Q: What does DFT (PBEsol) give for Ga substituting for Al (site 2 of 3) in Pt2NiAl3 [R3m] (8.33% Ga)?
A: The density of states within about 0.4 eV of the Fermi level is 0.506 states/eV per atom.

Task: estimate the DFT (PBEsol) result for a (110)-oriented surface of BaZn [Pm-3m] (film thickness 22.6 Å).
Answer: density of states within about 0.2 eV of the Fermi level 0.846 states/eV per atom

Q: What does N12 give for B substituting for Si (site 1 of 2) in MgCdSi2P4 [I-4] (1 in 8)?
A: The calculated widest gap near the Fermi level is 1.442 eV and the calculated gap between filled and empty levels is 0.000 eV.

Task: estimate the AM05 result for Zn<sub>Ni</sub> (10-fold site) in InNi<sub>5</sub>V [P4/mmm] (on 1 of 20 sublattice sites) (remark: doubtful: it includes the strain energy of another functional's geometry).
Answer: substitution energy 0.49 eV

Q: What does r2SCAN+SOC give for the (101) surface of Hf4MoGe3 [I4/mcm] (9.3 Å film)?
A: The density of states within about 0.2 eV of the Fermi level is 0.617 states/eV per atom.

Q: What does LDA+U give for Ba<sub>Y</sub> in O<sub>4</sub>WY [C2/c] (on 1 of 4 sublattice sites)?
A: The density of states within about 0.4 eV of the Fermi level is 0.323 states/eV per atom.

Task: estimate the DFT (PBEsol) result for Sn<sub>Ga</sub> in B<sub>2</sub>CoGaO<sub>6</sub> [R-3] (on 1 of 4 sublattice sites) (remark: doubtful: the cells may be in different spin or electronic states, so their differences needn't come from the stated change).
Answer: substitution energy 2.93 eV

Q: What does hybrid DFT (HSE06) give for In substituting for Pb (site 3 of 3) in Pb4SSe3 [Pmm2] (12.5% In)?
A: The calculated gap between filled and empty levels is 0.000 eV.

Q: What does BEEF-vdW give for Y<sub>2</sub>Zn<sub>3</sub>Zr [P-3m1]?
A: The density of states within about 0.4 eV of the Fermi level is 0.945 states/eV per atom.

Q: What does DFT (r2SCAN) give for a sheet of ScSeCl?
A: The electron affinity is 4.56 eV.

Q: What does hybrid DFT (HSE06) give for SrO2 [Immm]?
A: The volume is 15.2 Å³ per atom.
As measured, SrO2 (I4/mmm) has a volume of 13.76 Å³/atom (diffraction).

Q: What does HISS give for a (010)-oriented surface of BiO<sub>8</sub>SbSc<sub>2</sub> [Cmmm] (film thickness 6.9 Å)?
A: The electron affinity is 5.87 eV.

Task: estimate the DFT (PBEsol) result for Br<sub>6</sub>CsPbTl [P312].
Answer: volume 42.3 Å³ per atom

Task: estimate the DFT (PBEsol) result for Te substituting for Se in La2AsSe [P4/mmm] (1 in 8).
Answer: substitution energy 1.06 eV

Task: estimate the DFT (PBEsol) result for Ga<sub>Si</sub> (site 2 of 2) in C<sub>8</sub>MoSi<sub>7</sub> [I-4m2] (on 1 of 14 sublattice sites).
Answer: density of states within about 0.4 eV of the Fermi level 0.178 states/eV per atom, spin polarisation near the Fermi level 8.83 %, net spin moment of the cell 2.575 μB and largest spin moment on one atom 0.687 μB

Task: estimate the DFT (r2SCAN) result for a (10-10)-oriented surface of AuScSn [P6<sub>3</sub>mc] (film thickness 11.8 Å).
Answer: surface energy 1.41 J/m²

Task: estimate the r2SCAN+rVV10 result for S<sub>N</sub> (site 1 of 2) in CoIN<sub>2</sub>O<sub>2</sub> [Pnma] (on 1 of 16 sublattice sites) (remark: doubtful: it includes the strain energy of another functional's geometry).
Answer: substitution energy 0.00 eV

Q: What does HSEsol give for NiPd<sub>2</sub>Te<sub>6</sub> [P-31m]?
A: The calculated band gap is 0.00 eV.

Q: What does DFT (PBEsol) give for Bi<sub>2</sub>S<sub>9</sub>Si<sub>3</sub> [P6<sub>3</sub>/m]?
A: The energy of formation is -0.45 eV per atom.

Q: What does DFT (PBEsol) give for Cu<sub>3</sub>RuY<sub>4</sub> [P4/mmm]?
A: The volume is 19.8 Å³ per atom.

Task: estimate the optB88-vdW result for vanadium on the Si site in Hf<sub>5</sub>Si<sub>3</sub> [P6<sub>3</sub>/mcm] (on 1 of 12 sublattice sites).
Answer: density of states within about 0.4 eV of the Fermi level 0.578 states/eV per atom

Q: What does DFT (PBEsol) give for the (100) surface of NiIn3 [P42/mnm] (10.1 Å film)?
A: The mean distance to the nearest neighbour is 2.606 Å, the distance between the film's outermost nuclei is 8.468 Å and the shortest distance between two atoms is 2.452 Å.

Task: estimate the BEEF-vdW result for a (11-20)-oriented surface of AlAuC<sub>2</sub>Nb<sub>4</sub> [P-6m2] (film thickness 7.8 Å).
Answer: calculated band gap 0.00 eV

Task: estimate the r2SCAN+D3(BJ) result for neutral Cu<sub>i</sub> in F<sub>6</sub>NaRhSr [P312] (27-atom supercell).
Answer: calculated widest gap near the Fermi level 1.485 eV and calculated gap between filled and empty levels 1.485 eV

Task: estimate the DFT (r2SCAN) result for Pd<sub>Ni</sub> in Ni<sub>2</sub>Si<sub>2</sub>Zr [I4/mmm] (on 1 of 10 sublattice sites).
Answer: density of states within about 0.4 eV of the Fermi level 0.573 states/eV per atom

Q: What does DFT (r2SCAN) give for neutral C<sub>i</sub> in Pd<sub>2</sub>Zr [I4/mmm] (27-atom supercell)?
A: The density of states within about 0.4 eV of the Fermi level is 0.464 states/eV per atom.

Q: What does hybrid DFT (HSE06) give for a (100) film of La2ScGe2 (about 8 Å thick (on the ordered crystal's own axes), with Lu for the outermost La)?
A: The work function is 3.20 eV.

Task: estimate the HISS+SOC result for a (100)-oriented surface of In<sub>2</sub>S<sub>4</sub>Te [I4/m] (film thickness 10.9 Å).
Answer: calculated smallest direct gap 2.882 eV

Task: estimate the M08-SO result for Mo<sub>P</sub> in silver tetrathiophosphate (Ag<sub>3</sub>PS<sub>4</sub>) [Pmn2<sub>1</sub>] (on 1 of 4 sublattice sites).
Answer: calculated gap between filled and empty levels 3.729 eV, net spin moment of the cell 1 μB and largest spin moment on one atom 0.893 μB

Task: estimate the r2SCAN+rVV10 result for Co<sub>2</sub>Ni<sub>3</sub>Pd<sub>3</sub> [Cm].
Answer: density of states within about 0.4 eV of the Fermi level 1.003 states/eV per atom, spin polarisation near the Fermi level -71.85 % and largest spin moment on one atom 2.117 μB

Q: What does DFT (LDA) give for NaCuF3 [Pnma]?
A: The net moment is 0.00 μB per atom.

Task: estimate the r2SCAN+SOC result for Pb<sub>Si</sub> in dihafnium silicide (Hf<sub>2</sub>Si) [I4/mcm] (on 1 of 8 sublattice sites).
Answer: density of states within about 0.4 eV of the Fermi level 0.411 states/eV per atom